Simulation summary

Formula	Symmetry	System	Theory	Remark	Result	lab value
Pt35SnS36	#47	-	r²SCANh	-	crystal density 9.97 g/cm3; formation energy ΔEcp relative to the most competing phases 32 meV per atom	-
CeThO4	#164	(0001) slab	r²SCAN+rVV10	-	γ_surf 0.6 J/m2	-
Ta4PtZn2	#139	(110) slab	r2SCAN	-	work function 4.9 eV	-
CuPSe2	P21/c	-	HSE06	-	calculated band gap Eg 1.3 eV	-
AlSi4C4N	Pmc21	interstitial Cu	r²SCAN, against HSE06's band edges	-	donor ionization energy 0.29 eV; deepest defect transition level, from the nearer of the VBM and CBM 0.29 eV; acceptor transition level relative to the valence band maximum 3.18 eV	-
TaMoN2	#194	-	r2SCAN	-	formation energy from the elements -0.9 eV/atom	-
ThW6S8	#148	-	r2SCAN	-	V/N 18 Å³/atom	-
InAsP6	R3m	(0001) surface	r2SCAN	-	non-dissociative CH4 adsorption energy with the r2SCAN functional -0.11 eV	-
Mn3GaN	#63	-	r2SCAN	-	V/N 12 Å³/atom	Mn3GaN (Pm-3m): volume = 11.85 Å³/atom (diffraction)
GdSc3S6	#176	-	r2SCAN	-	G-modulus 18 GPa; Young's modulus 50 GPa	-
LaSb3S6	P21/m	-	r²SCAN+D4	-	calculated minimum direct energy gap 1.21 eV	-
LiGdHg30Se8S24	#8	-	r²SCAN+rVV10	-	V/N 26 Å³/atom	-
CsCa3SiAs	P4/nmm	-	r2SCAN	-	formation energy from the elements -0.8 eV/atom	-
ZrTaOs2	#225	-	r²SCAN+rVV10	-	formation energy ΔEcp relative to the most competing phases 76 meV per atom; DOS(EF) 0.75 per eV per atom	-
Ba3SnIr2O9	P63/mmc	-	r2SCAN	-	G-modulus 60 GPa; Young's modulus 159 GPa	-
NdAgS2	#166	(0001) slab, another cut	r²SCAN+rVV10	may be polar	γ_surf 1.1 J/m2	-
La6WO12	#148	(0001) slab	r2SCAN	on (0001), nearest to O	Ea(H2(g) dissociative adsorption, r2SCAN) 0.64 eV; H2 dissociation barrier relative to the adsorbed molecule at the r2SCAN level 0.72 eV; transition-state (TS) energy for H2 splitting at the r2SCAN level 0.64 eV	-
Ca(BF4)2	#62	-	r2SCAN	-	formation energy from the elements -3.5 eV/atom	-
Ca4Bi2O	I4/mmm	-	HSE06 with spin-orbit coupling	-	difference between the direct and fundamental band gaps (HSE06+SOC) 0.34 eV; Eg(HSE06) − Eg(HSE06+SOC) 0.57 eV	-
Ni2Te3O8	#15	-	r²SCAN+U	-	calculated minimum direct energy gap 3.55 eV; calculated band gap with SOC 3.46 eV	-
GaAsSe3	#156	(01-11) slab	r²SCAN+rVV10	perhaps lowered by a distortion	γ_surf 0.4 J/m2	-
PbPtTe	#198	-	PBEsol	-	net magnetization 0.0 μ_B/atom	-
sulvanite-type Cu3TaS4	-	-	HSEsol	-	calculated minimum direct energy gap 3.46 eV; crystal density 5.04 g/cm3; formation energy ΔEcp relative to the most competing phases -71 meV per atom	-
Nb2CBi	#164	(0001) slab	r2SCAN	-	non-dissociative H2O adsorption energy with the r2SCAN functional -0.10 eV	-